Calculated properties

compound & space group & system & measured & functional & remark & volume [A^3/atom] \\
\hline
LaCo2BC & I4mm & - & - & SevenNet-l3i5 (machine-learned potential) & - & 13.0 \\
Ta2Ti2WRu3 & P4/mmm & 4 + 4 superlattice & - & r2SCAN & - & 15.4 \\
AuInGeSe2S2 & P-4 & 2 + 2 superlattice & - & SevenNet-l3i5 (machine-learned potential) & - & 25.7 \\
TmPdSb & F-43m & - & - & HSE06 & - & 23.5 \\
CuAgIn2Te4 & Pm & 1 + 1 superlattice & - & PBEsol & - & 31.4 \\
ordered TiMoS2.5Se1.5 & Cm & - & - & rev-vdW-DF2 & - & 19.1 \\
HfNbMn2 & P4/mmm & - & - & PBEsol & - & 14.4 \\
ordered Cs0.5Rb0.5CN & Pc & 2 + 2 superlattice & - & HSE06 & - & 24.5 \\
ordered CsZnAs0.5P0.5 & P-6m2 & 1 + 1 superlattice & - & PET-OMAD-S (machine-learned potential) & - & 28.6 \\
GaBiAl2O6 & R3 & 1 + 1 superlattice & - & r2SCAN & - & 10.2 \\
AgAuIn4 & P-3m1 & 2 + 2 superlattice & - & r2SCAN+SOC & - & 23.0 \\
HfZrGe2 & Pmc21 & 2 + 2 superlattice & - & r2SCAN+D3(BJ) & - & 18.2 \\
Pd2NiPtSi2 & Pmm2 & 3 + 3 superlattice & - & r2SCAN+rVV10 & - & 13.7 \\
ordered Hf0.5Zr0.5AgSn2 & P4mm & - & - & PBEsol & - & 20.7 \\
Li2SiTe3 & Imm2 & - & - & r2SCAN & - & 29.6 \\
LuTaN2 & P63/mmc & - & - & MACE-MPA-0 (machine-learned potential) & - & 11.5 \\
ZrTa2N & P4/nmm & - & - & PBEsol & - & 15.1 \\
ordered YSn0.5Ge0.5 & Amm2 & 1 + 1 superlattice & - & PBEsol & - & 24.3 \\
Pd3Cd & P63/mmc & - & - & HSE06 & - & 16.0 \\
Y2ZnAl & P4/mmm & - & - & PBEsol & - & 22.3 \\
ordered KAu2As0.5P0.5 & I-4 & 1 + 1 superlattice & - & PET-OMat-S (machine-learned potential) & - & 33.1 \\
ordered SrYO2I0.5Br0.5 & P4mm & 2 + 2 superlattice & - & MACE-MPA-0 (machine-learned potential) & - & 22.6 \\
Cu2AlGaO4 & P-6m2 & 2 + 2 superlattice & - & HSE06 & - & 10.5 \\
CaF2-type platinum dialuminide & - & - & volume = 17.20 Å³/atom (diffraction) & LDA & - & 16.7 \\
BaSiGe & P2/c & 2 + 2 superlattice & - & PBEsol & - & 26.0 \\
BaSrCd2Sb4 & P4/nmm & 2 + 2 superlattice & - & PBEsol & - & 29.5 \\
V2FeRu & Pmma & 4 + 4 superlattice & - & PET-OMat-S (machine-learned potential) & - & 12.8 \\
Pb2CdS3 & Immm & - & - & PET-OMAD-S (machine-learned potential) & - & 23.6 \\
Sc3TiNiPt & P4/mmm & 1 + 1 superlattice & - & PBEsol & doubtful & 17.5 \\
KInS2 & C2 & - & KInS2 (C2/c): volume = 27.91 Å³/atom (diffraction) & r2SCAN & - & 35.0 \\
Fe2InS2 & I4/mmm & - & - & SevenNet-0 (machine-learned potential) & - & 17.5 \\
CrHfC2 & I41/amd & - & - & PBEsol & - & 10.4 \\